Calculated properties

Calculations on C22H24Te4 (space group P-1) with HSE06+D3(BJ) (remark: doubtful: the cell isn't fully relaxed) yield a calculated direct band gap of 1.638 eV and a hole eff. mass (directional harmonic avg.) of 3.253 m0.
With r2SCAN, we obtain for Ag4Cd2SnGeS8 (space group Pm) (at 1.5 GPa) a longest Ag–neighbour distance in the first coordination sphere of 2.558 angstrom and a ΔV/V0 of -2.464 %.
With PBEsol, we obtain for In1 Lu4 Pd5 (space group P4/mmm) (remark: without LO-TO splitting) a top zone-centre optical mode of 150 cm⁻¹.
With rVV10, we obtain for C12H36Cl12O6S6Tc3 (space group P-1) a maximum spin magnetic moment on a single atom of 2.164 μB.
With PBEsol, we obtain for La2 Pt3 Sn4 Zn1 (space group P-4m2) (+3% biaxial strain parallel to (001), zero out-of-plane strain) (remark: doubtful) an energy difference ΔE with respect to the unstrained lattice of 25.31 meV/atom.
Calculations on Au1 Cu2 Sn4 (space group R-3m) with r2SCAN yield a cell volume per atom of 21.2 Å³ per atom.
With MACE-MPA-0+D3(BJ) (machine-learned potential), we obtain for Al1 In1 S2 Se1 (space group Cmc21) a cell volume per atom of 22.8 Å³ per atom.
With HSE06+D3, we obtain for C8H7ClO2Ru (space group P-1) a cell volume per atom of 12.0 Å³ per atom.
With M06-SX, we obtain for Ba1 Mn1 Ni1 P2 (space group I-4m2) a calculated band gap Eg of 0.00 eV.
Calculations on Ag4 La5 Zn1 (space group P4/mmm) with OFR2 (remark: doubtful: it includes the strain energy of another functional's geometry) yield an E_f of -0.26 eV/atom.
With MS0, we obtain for Ga4 Hf1 Mo1 V1 (space group I-4m2) (remark: doubtful: it includes the strain energy of another functional's geometry) an E_f of -0.39 eV/atom.
Calculations on Al1 Co3 Cu3 (space group Imm2) with EAM (force field) yield a lowest q = 0 optical phonon frequency ν_opt (minus sign if imaginary) of 59.34 cm⁻¹.
With HSE06, we obtain for Cs2 I6 Po1 (space group Fm-3m) (+4.5% biaxial strain parallel to (110), zero out-of-plane strain) a calculated direct band gap of 2.620 eV.
Calculations on CH3Cl3Sn (space group Pnma) (under an applied pressure of 4 GPa) with rVV10 yield a cell volume per atom of 15.7 Å³ per atom. In the lab, CH3Cl3Sn (Pnma) at ambient pressure shows a volume of 20.38 Å³/atom (293 K, diffraction).
With r2SCAN, we obtain for PbRhF6 (space group R-3m) a ρ of 6.616 g/cm^3, a mean nearest-neighbor separation of 2.013 angstrom, a lattice parameter along the a axis of 7.248 angstrom, a length of lattice vector c of 7.018 angstrom and a ⟨d⟩ from the Pb site to its 12 NNs of 2.723 angstrom.
Calculations on CdNi2Br6 (space group P-31m) with rVV10 yield an elastic constant C44 of 4.68 GPa, a maximum spin magnetic moment on a single atom of 1.414 μB and a Poisson's ratio νH in the Hill approximation of 0.315.